First-principles data

NbCoTe2 (Cmce)
functional: r2SCAN+D3(BJ)
lattice parameter a: 7.689 Å
length of lattice vector b: 14.59 Å
cell length c: 6.304 Å
ρ_calc: 7.647 g/cm^3
mean nearest-neighbour distance: 2.535 Å
average layer spacing d_avg: 7.294 Å
expt.: a = 7.84, b = 14.431, c = 6.237 Å (diffraction, on the paper's own axes)

Y2GeCl2 (R-3m, no. 166), sheet, thickness 1 layer
functional: rVV10
remark: doubtful: the gap is so narrow that the bands may be crossed or inverted
calculated bandgap energy: 0.14 eV